We ran PBEsol on indium niobate (InNbO4) (space group Pnc2) and found that its mean atomic volume is 12.1 Å3/atom. Measurements on InNbO4 (P2/c) find a volume of 11.96 Å³/atom (diffraction). We ran optB88-vdW on Cu3SbS4 (space group P-43m) and found that its mean atomic volume is 20.3 Å3/atom. When Cu3SbS4 (I-42m) is measured, the volume is 19.49 Å³/atom (diffraction). We ran SevenNet-0 (machine-learned potential) on LaLu3O4F4 (space group Imm2) and found that its mean atomic volume is 13.6 Å3/atom. When LaAlTa2O8 (space group P2/m) is calculated with r2SCAN, the mean atomic volume is 12.3 Å3/atom.